Compound; Symmetry; System; Functional; Remark; Maximum zone-center phonon frequency (no LO-TO splitting) [cm^-1]; observed
Cu10InSn; C2/m; -2.4% biaxial strain in the (010) plane, other dimensions held; DFT-PBEsol; without LO-TO splitting; 269; -
SnSi5C6; P3m1; -; DFT-PBEsol; without LO-TO splitting; 924; -
CaSnPbTe3; Imm2; -; PET-OMAD-S (machine-learned potential); without LO-TO splitting; 161; -
MgZn4S4Se; R3m; -; PET-OMAD-S (machine-learned potential); without LO-TO splitting; 391; -
2H-CuAlO2; P63/mmc; -3% uniaxial strain along [1-100]; DFT-PBEsol; without LO-TO splitting; 853; unstrained CuAlO2 (rhombohedral delafossite, R-3m): highest zone-centre phonon 767.2 cm⁻¹ (Raman spectroscopy)
MgCd3S3Se; P3m1; -; optB88-vdW; without LO-TO splitting; 317; -
WAlS4; Cmmm; -; optPBE-vdW; without LO-TO splitting; 423; -
barium fluorotitanate; Cmme; on the lattice of BaZrF6; SevenNet-l3i5+D3(BJ) (machine-learned potential); without LO-TO splitting; 536; -
Lu6Al2O; Fm-3m; -; SevenNet-0 (machine-learned potential); without LO-TO splitting; 169; -
Cu8Co; I4/mmm; on the lattice of Cu8Al; DFT-r2SCAN; without LO-TO splitting; 230; -
MnFeB2; Amm2; -; MACE-MPA-0 (machine-learned potential); without LO-TO splitting; 729; -
Cs2AuAlH6; Cm; on the lattice of Cs2AuGaH6; DFT-PBEsol; without LO-TO splitting; 2029; -
platinum digermanide; Pnnm; -; DFT-HSE06; without LO-TO splitting; 259; -
HgZn2SeTe2; Imm2; +1% uniaxial strain along [010], other dimensions held; DFT-r2SCAN; without LO-TO splitting; 191; -
ZnTa3B8; P6/mmm; -; PET-OMat-S (machine-learned potential); without LO-TO splitting; 844; -
Cd3ZnTe4; Amm2; +3% uniaxial strain along [100]; DFT-PBEsol; without LO-TO splitting; 166; -
CoAl4; R-3m; -; DFT-PBEsol; without LO-TO splitting; 355; -
PdNiAuIn; Pmmm; -3% biaxial strain in the (001) plane; HSE03; without LO-TO splitting; 216; -
TiCoGe; P-62m; -; PET-OMat-S (machine-learned potential); without LO-TO splitting; 303; -
Fe2CoPtNi2; P4mm; -1.6% biaxial strain in the (110) plane; DFT-PBEsol; without LO-TO splitting; 295; -
MgLaCu2Zn2; P-3m1; -; SevenNet-0 (machine-learned potential); without LO-TO splitting; 201; -
V2Ni; Fmmm; -; HSEsol; without LO-TO splitting; 315; -
rock-salt CdS; Fm-3m; -0.5% biaxial strain in the (110) plane; DFT (LDA); without LO-TO splitting; 156; CdS (F-43m): highest zone-centre phonon 246 cm⁻¹ (film, 4.1 nm, 100 K, in situ resonant Raman)
Pt4AgTiCu4; Pmmm; at 10 GPa; PET-OMat-S (machine-learned potential); without LO-TO splitting; 274; -